Simulation summary

We ran r2SCAN on Ce₂CuMnS₅ (Cmc2₁) and found that its cell volume per atom is 20.0 Å³ per atom.
When CaScGa (P4/nmm) is calculated with r2SCAN, the cell volume per atom is 26.3 Å³ per atom.
When CaLaNpO6 (P-31c) is calculated with r2SCAN, the cell volume per atom is 15.7 Å³ per atom.
When Mn₂CuAu₉ (P4/mmm) is calculated with r2SCAN, the cell volume per atom is 16.8 Å³ per atom.
When RbU(PO₄)₂ (P3̄m1) is calculated with r2SCAN+U, the cell volume per atom is 17.8 Å³ per atom.
When RhAuAl₂ (P4/mmm) is calculated with r2SCAN, the cell volume per atom is 14.6 Å³ per atom.
We ran r2SCAN on Nb (niobium metal) (P6₃/mmc) and found that its cell volume per atom is 18.7 Å³ per atom. When Nb (Im-3m) is measured, the volume is 18.56 Å³/atom (diffraction).
When Ni2RhIr (Cm) is calculated with r2SCAN, the cell volume per atom is 12.4 Å³ per atom.
We ran r2SCAN+U on MgMnV₂O₆ (Cm) and found that its cell volume per atom is 14.4 Å³ per atom.
We ran r2SCAN on Ta₂Ni₉Sn (P4/mmm) and found that its cell volume per atom is 12.2 Å³ per atom.
When Zr₄AgIn₅ (P4/mmm) is calculated with r2SCAN, the cell volume per atom is 21.5 Å³ per atom.
We ran r2SCAN on MgVRuRh (F4̄3m) and found that its cell volume per atom is 13.8 Å³ per atom.
We ran r2SCAN on Li₆Sr₃Ta₂O₁₁ (Pmma) and found that its cell volume per atom is 11.6 Å³ per atom. Measurements on Li6Sr3Ta2O11 (Pmma) find a volume of 11.71 Å³/atom (298 K, diffraction).
We ran r2SCAN on AgMn2Se4 (Fd-3m) and found that its cell volume per atom is 22.2 Å³ per atom.
When Na5LiO2Se (P4/mmm) is calculated with r2SCAN, the cell volume per atom is 19.0 Å³ per atom.
We ran r2SCAN on Fe₃Al₄ (I4/mmm) and found that its cell volume per atom is 12.7 Å³ per atom.
We ran r2SCAN on MoPd₅Cu₄ (P4/mmm) and found that its cell volume per atom is 13.6 Å³ per atom.
When K₄BiTa₃O₁₂ (Im3̄m) is calculated with r2SCAN, the cell volume per atom is 13.1 Å³ per atom.
We ran r2SCAN+rVV10 on Ba₂LaAlTe₅ (Cmc2₁) and found that its cell volume per atom is 36.8 Å³ per atom.
When ordered Ba₀.₅Ca₀.₅La (P4mm) is calculated with r2SCAN, the cell volume per atom is 44.9 Å³ per atom.
We ran r2SCAN on BaGa₂Sn₂ (I4/mmm) and found that its cell volume per atom is 26.9 Å³ per atom.
We ran r2SCAN on MgAg₈In₂ (C2/m) and found that its cell volume per atom is 18.2 Å³ per atom.
When Sr₂Ru₅B₄ (Fmmm) is calculated with r2SCAN, the cell volume per atom is 14.5 Å³ per atom.
We ran r2SCAN on Hf4PdCuP2 (Pm) and found that its cell volume per atom is 17.0 Å³ per atom.
When HfTaZn₄ (F4̄3m) is calculated with r2SCAN, the cell volume per atom is 15.3 Å³ per atom.
We ran r2SCAN on Ti₄Fe₃Co (Pmmm) and found that its cell volume per atom is 13.1 Å³ per atom.
We ran r2SCAN+rVV10 on La3CuGaSe7 (P63) and found that its cell volume per atom is 25.2 Å³ per atom.
We ran r2SCAN+U on Na₂Co(SO₄)₂·4H₂O (P2₁/c) and found that its cell volume per atom is 9.8 Å³ per atom.
When Mg₃Pd₁₂Bi (P4/mmm) is calculated with r2SCAN, the cell volume per atom is 15.7 Å³ per atom.
We ran r2SCAN+rVV10 on In(SeH)Se (Cc) and found that its cell volume per atom is 24.3 Å³ per atom.
We ran r2SCAN+rVV10 on Al(HPO₄)(H₂PO₄)·H₂O (P2₁/c) and found that its cell volume per atom is 9.0 Å³ per atom.
We ran r2SCAN on Y₆Zn₅Sn (Immm) and found that its cell volume per atom is 23.3 Å³ per atom.